First-principles data

Ta2NbRu6Pt3 (space group C2/m), at 4 GPa by r²SCAN → unit-cell parameter a 9.430 Å, b-axis lattice constant 5.519 Å, lattice constant c 6.716 Å, density ρ 15.65 g cm⁻³, ⟨d_NN⟩ 2.730 Å, shortest center-to-vertex distance in the Nb coordination polyhedron 2.732 Å
Ti3Te2 (space group I4/mmm) by r²SCAN+D3(BJ) → unit-cell parameter a 3.498 Å, lattice constant c 17.58 Å, density ρ 6.159 g cm⁻³, ⟨d_NN⟩ 2.797 Å, mean nearest-neighbour (NN) distance of titanium for a coordination number of 10 2.927 Å
FeHCl6 (space group No. 12), at p = 2 GPa by r²SCAN+rVV10 → unit-cell parameter a 5.835 Å, b-axis lattice constant 9.889 Å, lattice constant c 5.757 Å, density ρ 2.929 g cm⁻³, ⟨d_NN⟩ 1.944 Å, average distance from the Fe site to its 6 nearest neighbors 2.220 Å
Zn-Al compound ZnAl3 (space group No. 139) by GGA-PBEsol → unit-cell parameter a 3.959 Å, lattice constant c 8.067 Å, density ρ 3.844 g cm⁻³, ⟨d_NN⟩ 2.799 Å
WZ aluminium arsenide, ε_[0001] = +2.4%, uniaxial by r²SCAN → unit-cell parameter a 3.988 Å, lattice constant c 6.745 Å, density ρ 3.643 g cm⁻³, ⟨d_NN⟩ 2.462 Å, shortest center-to-vertex distance in the As coordination polyhedron 2.462 Å, longest As bond length in the first coordination shell 2.502 Å; vs expt.: unstrained AlAs (phase not stated): density = 3760 kg/m³ (4 K)
HfZrO4 (space group P-4m2) by r²SCAN → unit-cell parameter a 3.582 Å, lattice constant c 5.200 Å, density ρ 8.306 g cm⁻³, ⟨d_NN⟩ 2.064 Å, min. NN distance for Zr 2.070 Å
SnSeS4 (space group No. 10) by r²SCAN+rVV10 → unit-cell parameter a 5.923 Å, b-axis lattice constant 3.623 Å, lattice constant c 6.209 Å, density ρ 4.062 g cm⁻³, ⟨d_NN⟩ 2.537 Å, conventional-cell β 90.40 degrees
ordered CdS0.25Te0.75 (space group No. 25) by r²SCAN → unit-cell parameter a 4.523 Å, b-axis lattice constant 9.070 Å, lattice constant c 6.340 Å, density ρ 5.520 g cm⁻³, ⟨d_NN⟩ 2.698 Å
beryllium zinc sulfide (BeZn3S4) (space group No. 215) by r²SCAN → unit-cell parameter a 5.259 Å, density ρ 3.806 g cm⁻³, ⟨d_NN⟩ 2.213 Å, shortest center-to-vertex distance in the S coordination polyhedron 2.146 Å, longest S bond length in the first coordination shell 2.324 Å
Cs2VOF5 (space group No. 107) by r²SCAN → unit-cell parameter a 6.277 Å, lattice constant c 9.208 Å, density ρ 3.916 g cm⁻³, ⟨d_NN⟩ 2.098 Å
V-Mn-Al compound VMnAl2 (space group No. 216) by r²SCAN → unit-cell parameter a 5.877 Å, density ρ 5.229 g cm⁻³, ⟨d_NN⟩ 2.545 Å
yttrium scandium aluminum nitride (YSc2AlN4) (space group No. 166), biaxially strained by +0.8% in the (10-10) plane by HSE → unit-cell parameter a 3.174 Å, lattice constant c 31.25 Å, density ρ 4.754 g cm⁻³, ⟨d_NN⟩ 2.212 Å, shortest center-to-vertex distance in the Al coordination polyhedron 2.128 Å, longest Al bond length in the first coordination shell 2.175 Å
digallium tetraiodide (space group No. 12) by rVV10 → unit-cell parameter a 10.50 Å, b-axis lattice constant 8.566 Å, lattice constant c 5.488 Å, density ρ 4.411 g cm⁻³, ⟨d_NN⟩ 2.599 Å, conventional-cell β 99.13 degrees
CsAuCdSe2 (space group Cmme) by r²SCAN → unit-cell parameter a 6.778 Å, b-axis lattice constant 14.41 Å, lattice constant c 6.439 Å, density ρ 6.339 g cm⁻³, ⟨d_NN⟩ 2.747 Å, shortest center-to-vertex distance in the Cd coordination polyhedron 2.705 Å
zinc silicon nitride (space group No. 156), at p = 9 GPa by r²SCAN → unit-cell parameter a 2.998 Å, lattice constant c 5.155 Å, density ρ 5.025 g cm⁻³, ⟨d_NN⟩ 1.758 Å, shortest center-to-vertex distance in the Zn coordination polyhedron 1.921 Å, longest Zn bond length in the first coordination shell 2.047 Å
chromium silver selenide (CrAg3Se4) (space group No. 215) by r²SCAN → unit-cell parameter a 6.207 Å, density ρ 4.801 g cm⁻³, ⟨d_NN⟩ 2.456 Å
zirconium titanium oxide (ZrTi2O6) (space group No. 8) by r²SCAN → unit-cell parameter a 9.819 Å, b-axis lattice constant 3.653 Å, lattice constant c 6.625 Å, density ρ 4.516 g cm⁻³, ⟨d_NN⟩ 1.882 Å, conventional-cell β 118.9 degrees; vs expt.: ZrTi2O6 (srilankite, Pbcn): density = 4.77 g/cm³
ordered Cd0.4Hg0.4Zn0.2S (space group No. 119), biaxially strained by -1% in the (001) plane by HSE → unit-cell parameter a 4.052 Å, lattice constant c 29.60 Å, density ρ 5.819 g cm⁻³, ⟨d_NN⟩ 2.492 Å, shortest center-to-vertex distance in the S coordination polyhedron 2.381 Å, longest S bond length in the first coordination shell 2.552 Å
ScInN2 (space group I41/amd), at 5 GPa by r²SCAN → unit-cell parameter a 4.566 Å, lattice constant c 9.069 Å, density ρ 6.596 g cm⁻³, ⟨d_NN⟩ 2.232 Å, shortest center-to-vertex distance in the In coordination polyhedron 2.284 Å, longest In bond length in the first coordination shell 2.320 Å
titanium aluminum nitride (Ti2AlN) (space group No. 194), biaxially strained by -1% in the (0001) plane by r²SCAN → unit-cell parameter a 2.948 Å, lattice constant c 13.69 Å, density ρ 4.407 g cm⁻³, ⟨d_NN⟩ 2.256 Å, shortest center-to-vertex distance in the Al coordination polyhedron 2.819 Å, longest Al bond length in the first coordination shell 2.948 Å; vs expt.: unstrained Ti2AlN (P63/mmc): a = 2.999, c = 13.65 Å, density = 4.3 g/cm³
ditin trisulfide (space group No. 12) by rVV10 → unit-cell parameter a 6.819 Å, b-axis lattice constant 3.949 Å, lattice constant c 9.001 Å, density ρ 4.571 g cm⁻³, ⟨d_NN⟩ 2.702 Å, mean nearest-neighbour (NN) distance of sulfur for a coordination number of 3 2.732 Å; vs expt.: Sn2S3 (ottemannite, Pnma): density = 4.87 g/cm³ (synthetic)
1T-hafnium(IV) sulfide by r²SCAN+D3(BJ) → unit-cell parameter a 3.629 Å, lattice constant c 5.878 Å, density ρ 6.008 g cm⁻³, ⟨d_NN⟩ 2.540 Å, min. NN distance for Hf 2.540 Å; vs expt.: a = 3.63, c = 5.86 Å (1T layered), density = 6.03 g/cm³ (hexagonal, theoretical density)
molybdenum bromide (MoBr6) (space group No. 148), at p = 2 GPa by r²SCAN+rVV10 → unit-cell parameter a 6.148 Å, lattice constant c 16.87 Å, density ρ 5.191 g cm⁻³, ⟨d_NN⟩ 2.453 Å, shortest center-to-vertex distance in the Mo coordination polyhedron 2.453 Å, longest Mo bond length in the first coordination shell 2.453 Å
magnesium cadmium mercury telluride (MgCdHg4Te6) (space group No. 156) by r²SCAN → unit-cell parameter a 4.640 Å, lattice constant c 22.64 Å, density ρ 6.707 g cm⁻³, ⟨d_NN⟩ 2.833 Å, shortest center-to-vertex distance in the Te coordination polyhedron 2.806 Å, longest Te bond length in the first coordination shell 2.862 Å